Simulation summary

1. LuZn2SbO6 (space group R3): HSE12s calculated band-gap energy 4.48 eV
2. In3P2Sb (space group I4/mmm), under 1 GPa pressure: HSE06 calculated band-gap energy 0.00 eV
3. CrFe5Al2 (space group I4/mmm): PBEsol calculated band-gap energy 0.00 eV
4. 87R-silicon carbide, +2.4% (0001) biaxial strain, out-of-plane dimension fixed: HSE06 calculated band-gap energy 2.77 eV; vs lab value: unstrained SiC (6H, P63mc): band gap 3.02 eV (indirect)
5. MgGeBi2 (space group P4/mmm), cell parameters taken from MgSnBi2: PBEsol calculated band-gap energy 0.00 eV
6. copper germanium sulfide (space group Imm2), +1.5% (001) biaxial strain, out-of-plane dimension fixed: HSE06 (remark: doubtful) calculated band-gap energy 0.60 eV; vs lab value: unstrained Cu2GeS3 (Cc): band gap 1.59 eV (exciton photoluminescence)
7. HfZrTiSiO8 (space group I-4): HSE06 calculated band-gap energy 4.80 eV
8. Mo2S2SeTe (space group P3m1), biaxially strained by -1% in the (0001) plane: GW (G₀W₀@PBE) calculated band-gap energy 1.06 eV
9. face-centered cubic elemental silver, biaxially strained by +1.5% in the (110) plane: LDA calculated band-gap energy 0.00 eV; vs lab value: unstrained Ag (Fm-3m): band gap 0 eV (a metal, no gap)
10. Sc3Cu4 (space group I4/mmm), +1.6% (001) biaxial strain, out-of-plane dimension fixed: HISS calculated band-gap energy 0.00 eV
11. Ba2Pb4HfO8 (space group I4/mmm): N12-SX calculated band-gap energy 1.89 eV
12. B2 LuZn (space group Pm-3m), -2.4% (001) biaxial strain, out-of-plane dimension fixed: r2SCAN calculated band-gap energy 0.00 eV
13. AuCuBi2O2Se2 (space group P-4m2): HSE06 calculated band-gap energy 0.80 eV
14. ordered MoS0.5Te1.5 (space group P3m1), biaxially strained by +1% in the (0001) plane: LDA calculated band-gap energy 0.00 eV
15. SnPt3S3Se5 (space group Pm), +1% biaxial strain in the (001) plane: HSE06+D3(BJ) calculated band-gap energy 0.66 eV
16. Ni3AuAl2 (space group P6/mmm), cell parameters taken from Ni3AuIn2: LDA+SOC calculated band-gap energy 0.00 eV
17. ordered Cd0.5Zn0.5Se (space group P3m1): r2SCAN calculated band-gap energy 1.22 eV; vs lab value: Cd0.5Zn0.5Se (alloy, F-43m): band gap 2.1 eV (experimental value quoted from Adachi's 2009 compilation)
18. Cd3ZnS3Te (space group Amm2): HSE06 (remark: doubtful: the gap is so narrow that the bands may be crossed or inverted) calculated band-gap energy 0.11 eV
19. TiWNiAl5 (space group P2), uniaxially strained by +3% along [010], zero transverse strain: BEEF-vdW calculated band-gap energy 0.00 eV
20. Cr2VNb2N5 (space group P1), atomic ordering with Cm symmetry: HSE06 calculated band-gap energy 0.00 eV
21. Hf2ScN (space group R3m): vdW-DF2 calculated band-gap energy 0.00 eV
22. EuAgAl3 (space group I4mm): HSEsol calculated band-gap energy 0.00 eV
23. LuGaB2O6 (space group R-3), biaxially strained by -1.5% in the (0001) plane: HSE06 calculated band-gap energy 6.90 eV
24. niobium disulphide (space group I4_1/a): HSE06 calculated band-gap energy 0.76 eV; vs lab value: NbS2 (P63/mmc): band gap 0 eV (a metal, no gap)
25. Sc5Ge3 (space group P6_3/mcm), biaxially strained by +3% in the (0001) plane: PBEsol calculated band-gap energy 0.00 eV
26. Cs2PdS2 (space group Cmc21), -1.2% biaxial strain in the (100) plane: HSE06 calculated band-gap energy 2.23 eV
27. CdCu3S3Se (space group Pmm2): TASK calculated band-gap energy 0.00 eV
28. BaTlO6I (space group P312): HSEsol calculated band-gap energy 3.28 eV
29. ScPtCuSn (space group F-43m): TASK calculated band-gap energy 0.00 eV
30. Al5H9 (space group I4mm): HSE06+D3(BJ) calculated band-gap energy 2.88 eV
31. Hf4TiMo (space group Amm2), under 2 GPa pressure: PBEsol calculated band-gap energy 0.00 eV
32. Ba3RhC3N3 (space group P6_3/m), under 2 GPa pressure: PBEsol calculated band-gap energy 0.43 eV